First-principles data

DFT (r2SCAN) gives double perovskite K2NaAlH6 an energy to give off H2 of 1.11 eV per molecule and a mass that the first step gives off as H2 of 2.75 %.

r2SCAN with spin-orbit coupling gives AgCd2InSe4 in I-4, tetragonal a split-off energy of the valence edge in r2SCAN of 0.239 eV, a spin splitting at the valence edge in r2SCAN of 0.000 meV, a Rashba coefficient of the valence edge in r2SCAN of 0.04 eV Å, a spin splitting at the conduction edge in r2SCAN of 0.000 meV and a Rashba coefficient of the conduction edge in r2SCAN of 0.03 eV Å.

DFT (r2SCAN) predicts that Mg2AsN3 in Cmc21 has a formation energy of -0.7 eV/atom.

harmonic phonons (r2SCAN+U, with PBE+U's Born charges) predicts that FeHfF6 in Immm, orthorhombic has a lowest optical phonon at Γ (negative if imaginary) by r2SCAN+U of -27 cm⁻¹, a highest phonon at Γ without the LO shift by r2SCAN+U of 665 cm⁻¹, a lowest phonon among the waves that double the cell (negative if imaginary) by r2SCAN+U of -187 cm⁻¹, a most imaginary phonon (negative, or 0 if there is none) by r2SCAN+U of -187 cm⁻¹ and a top of the phonon spectrum by r2SCAN+U of 665 cm⁻¹.

DFT (r2SCAN) gives Hf3Nb2Si3 in P63/mcm, hexagonal a magnetic moment of 0.0 μB/atom.

r2SCAN+U gives Rb2MnPdCl6 in P4/mmm a formation energy of -1.6 eV/atom.

an optimally tuned hybrid (PBE-based, with a spin-orbit correction) gives matlockite-type PbIF a calculated excess of the least direct gap over the band gap, by the optimally tuned hybrid of 0.00 eV.

r2SCAN+U gives Cr3O8 in P21/c, monoclinic (element: Li) a mean binding energy of Li in the voids of 4.89 eV per atom, a mean voltage on filling with Li of 4.89 V, a swelling on filling with Li of -9.1 %, a Li atoms taken up per formula unit of 1 and an energy above rivals once filled with Li of -13 meV per atom.

DFT (r2SCAN) predicts that ZnCN2 in Fdd2, orthorhombic has a magnetic moment of 0.0 μB/atom.

Experimentally, Pb3SI3Br (P21/m) has a volume of 34.20 Å³/atom (293 K, diffraction). r2SCAN+rVV10 gives Pb3SI3Br in P21/m a volume of 35 Å³/atom.

DFT (r2SCAN) predicts that CsScSnO4 in C2/m, monoclinic has a bulk modulus of 69 GPa.

r2SCAN+rVV10 gives ordered CsSr0.5Ca0.5Br3 in I4/m, tetragonal a magnetic moment of 0.0 μB/atom.